Computed values

* KLiTaNbO6 in C2: SevenNet-l3i5 (machine-learned potential) (remark: doubtful: the cell and its end members may not have kept one structure) mixing energy relative to KLiTa2O6 and KLiNb2O6 in the C2 structure 1.936 meV/atom
* 2H-niobium disulphide, isolated sheet, 1 layer: optB88-vdW energy of cleavage 0.46 J m⁻²
* NaScZn4N4 in P2/m, (100) slab, 5.8 Å film: PBE (remark: doubtful: it includes the strain energy of another functional's geometry) surface energy per unit area 0.81 J m⁻²
* Ta2MoN3 in R32: PBEsol volume 10.4 Å³ per atom
* tetragonal TlInSe2 in I4/mcm, Zn substituting for In, 1 in 8: PBEsol substitutional energy 0.56 eV
* B2 ZrRu, (110) slab, 18.3 Å film: r2SCAN density of states N(E) averaged over approximately E_F ± 0.2 eV 0.482 states/eV per atom
* CoAl2O4 in Fd-3m, neutral Co-on-Al antisite, 28-atom cell: PBEsol mean outward relaxation of the nearest neighbours around the defect 0.016 Å, largest displacement magnitude among host-lattice atoms 0.018 Å
* TaWS4 in P-6m2, neutral Ta-on-W antisite, 24-atom cell, from the pure elements: PBE+D3(BJ) energy of formation -0.71 eV
* cuprous chromite in C2/m, Sc_Cr defect, 1 in 8: r2SCAN total magnetization of the cell 3 μB, max. atomic spin moment m_s 2.818 μB
* Mg3ZnIn2 in P-62m: r2SCAN (remark: doubtful) density of states N(E) averaged over approximately E_F ± 0.4 eV 0.394 states/eV per atom
* zirconium oxysulfide in P213: SevenNet-0+D3(BJ) (machine-learned potential) volume 15.6 Å³ per atom [expt.: volume = 15.40 Å³/atom (diffraction)]
* Te8Se in C2, (100) slab, 11.1 Å film: LDA (remark: doubtful: it includes the strain energy of another functional's geometry) surface energy per unit area 0.28 J m⁻²
* AlCu in P21/m, (010) surface, 8.1 Å film: PBE+D4 (remark: doubtful: it includes the strain energy of another functional's geometry) surface energy per unit area 1.84 J m⁻²
* TiPN3 in Amm2: r2SCAN calculated largest gap near E_F 0.932 eV, calculated occupied-unoccupied gap 0.932 eV
* Ta3Ga in Pm-3n: PBE volume 17.5 Å³ per atom
* SrMgSe2 in P4/mmm: PBEsol (remark: doubtful: the cell and its end members may not have kept one structure) mixing energy relative to MgSe and SrSe in the Fm-3m structure 151.8 meV/atom
* SiGe5N8 in I-4, S_N defect (next to 2 Ge and 1 Si), 6.25% S: r2SCAN unit-cell parameter a 6.911 Å, lattice constant c 6.807 Å, doped-site bond distance d_avg, averaged over the 3 nearest neighbours 2.220 Å, relative change in mean atomic volume 5.636 %
* hcp Ni in P63/mmc, (0001) surface, 8.0 Å film: LDA net spin moment 0.60 Bohr magnetons per atom
* SrCu2Sb2 in P4/nmm: PBE (remark: doubtful: it includes the strain energy of another functional's geometry) ΔE_f -0.39 eV atom⁻¹
* Heusler LuCu2In: PET-OMat-S (machine-learned potential) volume 17.4 Å³ per atom [expt.: volume = 17.24 Å³/atom (diffraction)]
* In2GaAs2Sb in P3m1: PBEsol unit-cell parameter a 4.304 Å, lattice constant c 10.60 Å, density 5.575 g/cm3, average nearest-neighbor distance ⟨d_NN⟩ 2.585 Å, smallest interatomic separation 2.469 Å
* Ga4AlP5 in I-4: PBE calculated energy band gap 1.67 eV
* Ti3SnS8 in P-3m1, neutral S interstitial, 36-atom cell: PBE+D3(BJ) (remark: doubtful: the average over energy may be far from the value at the Fermi level itself, and can even change the other way) density of states N(E) averaged over approximately E_F ± 0.4 eV 0.153 states/eV per atom
* titania-B, (100) slab, 11.7 Å film: LAK ionization potential 7.93 eV [expt.: TiO2 (phase not stated): ionisation energy = 7.3 eV]
* molybdenum mononitride in P63/mmc: rev-vdW-DF2 density of states N(E) averaged over approximately E_F ± 0.4 eV 0.412 states/eV per atom
* Cs4CdAsP in R3m, (11-20) slab, 12.4 Å film: HSE06@PBE calculated energy band gap 0.96 eV
* MgHf2N3I in P4/mmm, Zn_Mg defect, 1 in 4: PET-MAD-S 1.6 (machine-learned potential) substitutional energy 2.21 eV
* SiGe2N4 in P21/m: HSE06 calculated largest gap near E_F 4.516 eV, calculated occupied-unoccupied gap 4.516 eV
* TiSnSe4 in C2/m, isolated sheet, 2 layers: PBE+D3(BJ) energy of cleavage 0.41 J m⁻²
* breithauptite (nickel antimonide), Fe_Ni defect, 25% Fe: RPBE density of states N(E) averaged over approximately E_F ± 0.4 eV 0.737 states/eV per atom
* In6PN5 in P31m: MACE-MPA-0 (machine-learned potential) volume 17.4 Å³ per atom
* cubic V4GaS8, (001) slab, 4.9 Å film: PBE ionization potential 5.25 eV